Calculated properties

* (0001)-oriented α-Al₂O₃ with its surface hydroxylated to 15.3 bridging OH per nm², C atom (in a molecule with no bond to the surface; bonded to 2 C; one of 2 alike) of intact adsorbed 3-hexyne, adsorption density 0.73 nm⁻²: r²SCAN+rVV10 shortest bond length C-C 1.21 Å, longest bond length C-C 1.45 Å, height above the adsorbate-free surface's top heavy atom 3.0 Å
* ordered AlSb₀.₇₅As₀.₂₅ (P4̄3m, #215), Y-for-Al substitution (Y_{Al}), atomically ordered alloy: DD-RSH-CAM distance from the Y atom to its nearest neighbour, As (charge 0) 2.76 Å, displacement of the Y atom from the lattice site (charge 0) 0.23 Å
* one additional Mo atom in an sp²-bonded amorphous BN network, averaged over the lowest-energy site in each cell: DD-PBE0 on r²SCAN geometries (remark: not checked against measurements; the glass is a bond-switching model; the guest binds to a flaw of the glass in some cells; inside a band) transition level above valence band (+3/+2) -0.23 eV
* SiH₃CH₃ adsorbate on the Si-terminated (011) surface of PtSi (axis setting b < a < c) precovered with 5.1 F atoms per nm², periodic surface cell of 1.58 square nanometres: rev-vdW-DF2 (remark: this method missed its lab check on clean surfaces; it may split as it lands; it binds differently on the clean surface) change in adsorption energy from the clean surface (positive if weaker) -0.10 eV
* oxygen vacancy (V_O) close to the interface between amorphous La₂O₃ and amorphous SiO₂, d = 1.5 Å from interface 2 into a-SiO₂, first shell 1 La / 2 Si: TASK (remark: one site in one model; includes a wider rearrangement of the stack; not converged with the cell's size; the same calculation in HSE06 missed its lab check) transition level above valence band of amorphous La2O3 (+2/+1) 1.98 eV, transition level above valence band of amorphous La2O3 (+1/0) 2.32 eV
* InP (F4̄3m, #216), phosphorus recoil atom, PKA bonded to 4 In, 144-atom supercell, T = 0 K, recoil about 3° off [110] and 33° from the direction to a bonded neighbor, impact parameter 0.2 Å with the P atom 4.2 Å ahead: r²SCAN molecular dynamics (remark: not checked against measurements) energy stored in the relaxed damage (after a recoil of 17.2 eV) 5.38 eV
* amorphous InGaZnO_x (In/Ga/Zn molar ratio 5/1/3), O vacancy holding one H (charge 0; with one electron trapped on metals): r²SCAN (remark: not checked against measurements; a learned potential made the glass; such forms are almost never the stable ones; most sites may ionize in a larger cell; some sites aren't minima in HSE06; some sites ionize in HSE06) standard deviation of the whole ESR pattern from In, Ga and H hyperfine splittings (mean over 5 sites) 292.3 mT, standard deviation of the whole ESR pattern from In, Ga and H hyperfine splittings (lowest of 5 sites) 66.9 mT, standard deviation of the whole ESR pattern from In, Ga and H hyperfine splittings (highest of 5 sites) 531.6 mT, scatter (1σ) of the standard deviation of the whole ESR pattern from In, Ga and H hyperfine splittings (over 5 sites) 173.3 mT
* an α-In2Se3-type monolayer of Al2SSe2 (S-Al-Se-Al-Se from the bottom), relaxed from a polar start, fourfold metal below and sixfold above: r²SCAN+rVV10 (remark: not checked against measurements; another form is lower than the polar one) Al-Se distance (Al with 4 neighbors) 2.30 Å, Al-S distance (Al with 4 neighbors) 2.33 Å, shortest Al-Se distance (Al with 6 neighbors) 2.45 Å, longest Al-Se distance (Al with 6 neighbors) 2.66 Å
* second intermediate in the aqueous oxidation of the Ge-Ge bond of Ge(OH)F2-GeH3 (a cluster model of germanium) by peracetic acid, 3 further explicit waters, etchant at 1 mol/L, multistep oxidation; at this point: with the bond broken and nothing in its place: B3LYP-D4/C-PCM Ge-Ge distance (bond to the leaving group) 5.466 Å
* unsupported (101) nanosheet comprising 6 cationic layers of t-ZrO₂ (P42/nmc), indexed on a 3.6 × 3.6 × 5.2 Å cell, with 2 H2O taken up on each face, doped with 2 Gd for Zr and 1 O vacancy per 45 Å² cell, dopants in the outermost cation layer: r²SCAN on r²SCAN+rVV10 geometries (remark: the same calculation in r2SCAN+rVV10 missed its lab check) segregation energy from the film's middle (negative if favorable) -0.608 eV per Gd
* gas-phase dissociation B(CH2SiMe3)Cl2 → BCl2 + CH2SiMe3: CCSD(T)//ωB97X-D3(BJ) (remark: not checked against measurements) bond dissociation energy at 0 K 4.64 eV
* amorphous InGaZnO4 of low density (5.24 g/cm³), O atom (bonded to 2 Ga and 1 Zn; 2.52 Å from the defect) at an O vacancy with one H 4.2 Å away (charge -1; as H on metal; the missing O was bonded to 2 In and 1 Zn; the metals nearest to the vacant site are In at 1.6 Å, In at 1.8 Å, Zn at 2.2 Å, Zn at 2.6 Å and In at 3.4 Å): r²SCAN (remark: not checked against measurements; a learned potential made the glass; metals trap two of the electrons, and in HSE06 such forms are almost never as stable as charge +1; without the cell's charged background, about 0.2 eV higher per unit of positive charge; with the core hole its sign may differ) initial-state O 1s binding-energy shift (relative to its element's mean in the defect-free film) -0.01 eV, initial-state O 1s binding-energy shift (relative to the same atom without the defect) -0.03 eV
* LiIr3 (Imm2): PBEsol lattice constant a 2.6658 Å, lattice constant b 8.6675 Å, lattice constant c 4.6538 Å; vs experiment: a = 2.673, b = 8.695, c = 4.67 Å (diffraction, on the paper's own axes)
* NiSi2 (Fm-3m), interstitial O, under 1 bar of O2, if no compound forms: RPBE on rescaled r²SCAN geometries (remark: not checked against measurements; beyond the dilute limit, so only a formal value) log10 of the solubility in O atoms per host atom (100 °C) 4.4, log10 of the solubility in O atoms per host atom (400 °C) 0.6, log10 of the solubility in O atoms per host atom (800 °C) -1.1
* HfN (Fm3̄m, #225), mode I cleavage on (111), fracture surfaces ending in N and Hf layers respectively, originally 1.31 Å apart: RPBE on rescaled r²SCAN geometries (remark: not checked against measurements; may be of another magnetic state) relaxed work of separation (both faces together, in the 1×1 cell) 4.46 J/m², rigid work of separation (both faces together, unrelaxed) 7.95 J/m², peak traction (in rigid separation, estimated at r2SCAN's peak opening) 48.9 GPa
* Si, S–S complex (S_{Si}–S_{Si}), charge +1, spin 1/2, about D3d symmetry, nucleus: Si with 4 Si at 2.35 to 2.37 Å, 2.36 Å from the atom with the most spin, mean of 12 alike: HSE06 (remark: probably depends on the cell's size; sensitive to the k-mesh) net spin on the atom (in its Voronoi cell) 0.010 electrons, net p spin on the atom (in its PAW sphere) -0.001 electrons, net d spin on the atom (in its PAW sphere) 0.001 electrons
* SiH₃ adsorbed on the N(CH₃)₂-precovered Si-terminated NbSi₂(101̄2) surface (3.9 N(CH₃)₂/nm²), periodic surface cell of 1.53 square nanometres: rev-vdW-DF2 net Bader charge on the adsorbate -0.30 e, work function change on adsorption 0.01 eV, highest harmonic wavenumber of the adsorbate 2196 cm-1
* the reaction Rh(MeCp)(chd)(g) + 12 HCOOH(g) → Rh(s) + C6H6(g) + 18 CO(g) + 21/2 H2(g) + 6 H2O(g), chd: 1,3-cyclohexadiene: optB88-vdW//rev-vdW-DF2 (remark: this method missed its lab check, putting depositions too far uphill) electronic reaction energy 17.68 eV, reaction free energy with each gas at 1 bar (200 °C) -0.68 eV, reaction free energy with each gas at 1 bar (300 °C) -3.85 eV, reaction free energy with each gas at 1 bar (400 °C) -7.03 eV
* HF* → F* + H* on the Si-terminated HfSi(210) surface (b < c < a setting): rev-vdW-DF2 (remark: this method missed its lab check) activation barrier from the adsorbed reactant 0.03 eV, energy of the transition state relative to the gas-phase reactant -0.61 eV
* pyridine adsorbed on 4H-SiC(000-1), with one H on each top C atom, molecular adsorption, coverage 1.02 nm⁻²: r²SCAN+rVV10 deformation energy of the surface 0.00 eV, deformation energy of the adsorbate 0.00 eV, interaction energy of the deformed adsorbate and surface -0.39 eV, nonlocal dispersion term of the adsorption energy -0.30 eV
* gaseous SiF3(acac), name: (acetylacetonato)trifluorosilane: binary-encounter-Bethe (BEB) theory on G0W0 levels//ωB97X-D3(BJ) (remark: not checked against measurements) total electron-impact ionization cross section at 12 eV 0.213 Å², total electron-impact ionization cross section at 15 eV 0.955 Å², total electron-impact ionization cross section at 20 eV 4.39 Å², total electron-impact ionization cross section at 30 eV 10.8 Å², total electron-impact ionization cross section at 50 eV 17.2 Å², total electron-impact ionization cross section at 70 eV 19.4 Å²
* the reaction SiH2I2* → SiHI2* + H* on Co/Si-terminated CoSi(100) precovered with 5.1 I per nm², 1.17 nm² cell: optB88-vdW//rev-vdW-DF2 (remark: the same calculation in rev-vdW-DF2 missed its lab check on clean surfaces' barriers; the layer rearranges into a higher form than its reference, and a lower one may exist; the search may have missed a lower arrangement of the layer) reverse activation barrier from the separately adsorbed products 0.23 eV
* amorphous Ga-Zn oxide (Ga:Zn = 1:2), Ga atom (with a share of the trapped electrons; neighbours O at 1.92, 1.92 and 1.98 Å; nearest metal Zn at 2.62 Å; 3.78 Å from the defect) at an O vacancy holding one H (charge -1; as H on metal; the missing O was bonded to 4 Zn; nearest metals Zn at 1.7 Å, Zn at 2.0 Å, Zn at 2.3 Å, Zn at 2.7 Å and Zn at 3.3 Å): LAK on r²SCAN geometries (remark: such values missed their lab check; a learned potential made the glass; it may ionize in a larger cell; metals trap two of the electrons, and in HSE06 such forms are almost never as stable as charge +1; includes a lasting rearrangement of the glass) quadrupole coupling C_Q of ⁷¹Ga -22.3 MHz, field-gradient asymmetry η 0.64
* amorphous InGaZnO_x (In/Ga/Zn molar ratio 1/3/2), Ga atom (bonded to 4 O; 3.57 Å from the defect) at an O vacancy with one H 2.5 Å away (charge -1; as H on metal; the missing O was bonded to 2 In, 1 Ga and 1 Zn; the metals nearest to the vacant site are In at 1.8 Å, In at 1.9 Å, Ga at 2.3 Å, Zn at 2.5 Å and Zn at 3.7 Å): LAK on r²SCAN geometries (remark: such values missed their lab check; a learned potential made the glass; metals trap two of the electrons, and in HSE06 such forms are almost never as stable as charge +1) quadrupole coupling C_Q of ⁷¹Ga -9.8 MHz